Calculated properties

rev-vdW-DF2 run on rhombohedral NiSnBr6 (space group R3) finished: a-axis length = 6.513 Å, unit-cell edge length c = 18.47 Å, density = 4.823 g/cc, mean nearest-neighbour distance = 2.555 Å
AM05 run on In2Te5 (space group I4/m) finished: formation energy from the elements = -0.21 eV atom⁻¹; vs experiment: In2Te5 (phase not stated): formation enthalpy = -175.3 kJ/mol (298.15 K)
DFT-PBEsol run on orthorhombic Ag3Zn3CdSn (space group Pmm2), -0.8% biaxial strain in the (100) plane (remark: doubtful: the k-mesh, or the interpolation on it, may be too coarse) finished: DOS near EF (about ±0.2 eV) = 0.316 states/eV per atom
PBE0@PBE run on Bi3SbS6, freestanding sheet finished: computed band gap = 2.05 eV
DFT (LDA) run on rock-salt NaCl (remark: without LO-TO splitting) finished: highest phonon wavenumber at q = 0 (without LO–TO splitting) = 190 cm⁻¹; vs experiment: NaCl (Fm-3m): highest zone-centre phonon = 164 cm⁻¹ (film, far-infrared transmission)
DFT (LDA) run on Al4P3As (space group Amm2) finished: electron effective mass m* = 0.30 m₀
PET-OMat-S (machine-learned potential) run on tetragonal ordered Sn0.5Ge0.25Si0.25 (space group P-4m2), -1.5% biaxial strain in the (001) plane, other dimensions held finished: energy relative to the unstrained structure = 4.643 meV per atom, mean in-plane stress (negative in compression) = -1.769 GPa
DFT-PBE run on orthorhombic Ta3Mo2C5 (space group Immm), +2% biaxial strain in the (100) plane finished: longest Ta bond length in the first coordination shell = 2.263 Å, (100) out-of-plane strain = -1.198 %
PET-OMAD-S (machine-learned potential) run on orthorhombic ordered In0.5Ga0.5As0.5P0.5 (space group Pmm2) finished: average volume per atom = 24.0 A^3/atom
HSE06@PBE run on wurtzite ZnTe finished: computed band gap = 2.24 eV; vs experiment: ZnTe (P63mc): band gap = 2.3 eV (nanostructure, micro-photoluminescence of single nanowires at room temperature)
DFT-PBEsol run on InBPSb (space group Pmm2) finished: DOS near EF (about ±0.2 eV) = 0.469 states/eV per atom, mean Fermi speed = 6.446 10⁵ m/s
PET-OMAD-S (machine-learned potential) run on hexagonal Y2NF2Br (space group P-6m2), at 4.5 GPa finished: average volume per atom = 16.5 A^3/atom
DFT (LDA) run on rhombohedral Zr3Si3N8 (space group R3), -4.5% biaxial strain in the (0001) plane, other dimensions held finished: computed lowest direct bandgap = 2.654 eV
AM05 run on gamma-CuBr (space group F-43m) finished: mh* (harmonic average over directions) = 0.431 m₀; vs experiment: hole mass = 1.4 m_e (from emission band temperature shift, exciton-electron collision emission)
PBE+U run on orthorhombic HCrO2 (space group Pmn2_1) (remark: not the ground state) finished: maximum spin magnetic moment on a single atom = 2.906 μB
mBJ run on CaZn3O4 (space group Amm2) (remark: doubtful) finished: mh* (harmonic average over directions) = 1.772 m₀
DFT-PBE run on tetragonal Pt3Fe2Ni5 (space group P4/mmm), on the lattice of Mn3Fe2Ni5 finished: magnetization M = 0.87 Bohr magnetons per atom
DFT-PBEsol run on hexagonal PdAgSn2Al2 (space group P-6m2) (remark: doubtful: it includes the strain energy of another functional's geometry) finished: formation energy from the elements = -0.08 eV atom⁻¹
DFT-PBE run on orthorhombic CuSeS (space group Pca2_1), +1% biaxial strain in the (001) plane finished: longest Se bond length in the first coordination shell = 2.213 Å, (001) out-of-plane strain = -0.983 %
RPBE run on marcasite-type RuSb2 (space group Pnnm) finished: VRH shear modulus G = 75.09 GPa, Young's modulus (Voigt–Reuss–Hill average) = 183.4 GPa, Poisson's ratio νH in the Hill approximation = 0.221, polycrystalline longitudinal sound velocity = 4.939 km/s, S-wave velocity of the polycrystalline material = 2.956 km/s, θD from the mean sound velocity = 346.5 K; vs experiment: Debye temperature = 359 K (single crystal, calorimetric, specific heat)
DFT-PBEsol run on cubic Na3Sb (space group Fm-3m) finished: computed lowest direct bandgap = 0.505 eV; vs experiment: Na3Sb (α, P63/mmc): band gap = 1.1 eV
DFT (LDA) run on wurtzite InSb (space group P6_3mc), +1% biaxial strain in the (0001) plane (remark: without LO-TO splitting) finished: highest phonon wavenumber at q = 0 (without LO–TO splitting) = 176 cm⁻¹; vs experiment: unstrained InSb (F-43m): highest zone-centre phonon = 184.8 cm⁻¹
PET-MAD-S 1.6 (machine-learned potential) run on trigonal ordered Ga1.5Al0.5NAs (space group P3m1) finished: average volume per atom = 16.6 A^3/atom
DFT-PBEsol run on K4ZnP2 (space group R-3m), -0.5% biaxial strain in the (0001) plane finished: average volume per atom = 33.0 A^3/atom; vs experiment: unstrained K4ZnP2 (R-3m): volume = 34.53 Å³/atom (diffraction)
DFT-PBE run on orthorhombic GeSi5 (space group Pmma), at 3 GPa finished: mh* (harmonic average over directions) = 0.203 m₀
DFT-PBEsol run on rhombohedral ordered In0.6Ga0.4As0.2Sb0.8 (space group R3m) finished: a-axis length = 4.440 Å, unit-cell edge length c = 54.53 Å, density = 5.596 g/cc, mean nearest-neighbour distance = 2.687 Å, shortest bond length from Ga to its first coordination sphere = 2.643 Å, longest Ga bond length in the first coordination shell = 2.693 Å
rVV10 run on WMoSe4 (space group P-6m2) finished: lowest optical-branch frequency at the BZ center (negative for an imaginary mode) = 22.45 cm⁻¹
DFT-PBE run on SnPtSe4, freestanding sheet, +2.4% biaxial strain in its plane finished: valence band maximum below the vacuum level = 5.66 eV
HSE06@PBE run on monoclinic HgCd5Te6 (space group Cm) finished: computed band gap = 1.08 eV
DFT-PBEsol run on TaSnS4, freestanding sheet, +3% biaxial strain in its plane finished: DOS near EF (about ±0.2 eV) = 0.411 states/eV per atom, energy relative to the unstrained structure = 16.34 meV per atom, mean in-plane stress (σxx + σyy)/2 (negative in compression) = 2.152 N/m
SevenNet-l3i5 (machine-learned potential) run on hexagonal GaAs (space group P6_3/mmc), at 12 GPa finished: average volume per atom = 17.4 A^3/atom; vs experiment: GaAs (F-43m) at ambient pressure: volume = 22.59 Å³/atom (diffraction)
HSE06@PBE run on InB2N3 (space group Cmcm) finished: computed lowest direct bandgap = 2.039 eV